When CoTiLa2O6 (space group No. 225) (external pressure of 16 GPa) is calculated with DFT-PBEsol, the V/N is 10.6 Å3/atom.
We ran DFT-PBEsol on perovskite-type Rh3GdB (-1.2% strain applied along the [001] axis) and found that its V/N is 14.3 Å3/atom. In the lab, unstrained Rh3GdB (Pm-3m) shows a volume of 14.64 Å³/atom (diffraction).
We ran SCAN on wurtzite ZnS (space group No. 186) ((0001)-plane biaxial strain: -1%) and found that its V/N is 19.1 Å3/atom. When unstrained ZnS (P63mc) is measured, the volume is 19.81 Å³/atom (diffraction).
When Al2Cu (space group I4/mmm) (+1% uniaxial strain along [100]) is calculated with DFT-PBEsol, the V/N is 14.3 Å3/atom. Measurements on unstrained Al2Cu (I4/mcm) find a volume of 14.96 Å³/atom (diffraction).
We ran DFT-PBE on PbCdSeTe (space group No. 156) and found that its V/N is 39.2 Å3/atom.
When WZ GaAs is calculated with DFT-PBEsol, the V/N is 22.7 Å3/atom. Measurements on GaAs (F-43m) find a volume of 22.59 Å³/atom (diffraction).
When Nb2CGe MAX phase (space group P63/mmc) is calculated with DFT (r2SCAN), the V/N is 14.4 Å3/atom.
When Hg6SSe4Te (space group No. 156) is calculated with PET-OMat-S (machine-learned potential), the V/N is 31.2 Å3/atom.
We ran DFT-PBEsol on HfN (space group No. 194) (+1.2% strain applied along the [0001] axis) and found that its V/N is 11.4 Å3/atom. In the lab, unstrained HfN (Fm-3m) shows a volume of 11.53 Å³/atom (diffraction).
We ran rev-vdW-DF2 on ordered WZrSe0.5Te3.5 (space group No. 6) and found that its V/N is 26.9 Å3/atom.
When Si2CGe (space group No. 115) ((001)-plane biaxial strain: -1%) is calculated with DFT (LDA), the V/N is 14.5 Å3/atom.
When ordered W0.25Mo0.75S1.5Se0.5 (space group No. 8) is calculated with GFN1-xTB (tight binding) (remark: doubtful: it relaxed to a cell whose proportions differ from the given one's by over 8%), the V/N is 18.1 Å3/atom.